First-principles data

## α-Hg₂MoO₄
r²SCAN+rVV10 results
atomic volume: 16.1 Å3/atom

## AgNiHfF₇ (Cmcm, #63)
PBE+U results
net magnetic moment μ: 0.20 Bohr magnetons per atom

## Ga3Al3NP5 (Cm)
DFT (PBEsol) results
remark: doubtful: the gap is so narrow that the bands may be crossed or inverted
calculated energy gap: 0.03 eV

## RbSrFe₄As₄ (C2/m, #12)
DFT (PBEsol) results
remark: doubtful
lattice constant a: 13.47 Å

## La₂LuAl₃O₉ (Cmmm, #65)
DFT (PBE) results
electron effective mass: 0.55 m_e

## MoS₂, isolated sheet, uniaxially strained in-plane by -1.6%, normal to a shortest lattice vector
hybrid DFT (HSE06) results
calculated E_g^dir: 2.236 eV

## ZrNbCN (R3m, #160), +3% axial strain in the [112̄0] direction
PET-MAD-S 1.6 (machine-learned potential) results
atomic volume: 12.0 Å3/atom

## L10 PdZn
PET-OMAD-S (machine-learned potential) results
elastic modulus C44: 84.63 GPa
Poisson's ratio (Hill): 0.330
v_L (polycrystal): 4.710 km s⁻¹
transverse wave speed c_T in a polycrystalline solid: 2.371 km s⁻¹
θ_D from the mean sound velocity: 330.8 K

## ordered Ga₀.₇₅Al₀.₂₅P (Pmm2, #25), -3% axial strain in the [001] direction
HSE06@PBE results
calculated energy gap: 1.95 eV

## Cs₂MoCdF₆ (Fm3̄m, #225)
DFT (PBE) results
ΔE_f: -2.32 eV/atom

## B2 NiAl (Pm-3m), +2.4% uniaxial strain along [001]
MACE-MPA-0 (machine-learned potential) results
atomic volume: 12.0 Å3/atom
experiment: unstrained NiAl (Pm-3m): volume = 11.96 Å³/atom (diffraction)

## ordered Mg₀.₅Zn₀.₅O (Ima2, #46), +1.5% axial strain in the [010] direction
DFT (PBEsol) results
atomic volume: 11.9 Å3/atom

## GaAl₂BN₄ (Pm, #6)
HSE03 results
calculated energy gap: 4.62 eV

## Co₃Ni₂Si₁₀ (Immm, #71)
PET-OMat-S (machine-learned potential) results
ΔE_f: -0.44 eV/atom

## Sc₂LaAlO₆ (R3, #146)
DFT (PBE) results
electron effective mass: 1.38 m_e

## Li₂BaTa₂O₇ (I4/mmm, #139)
DFT (PBEsol) results
calculated E_g^dir: 2.478 eV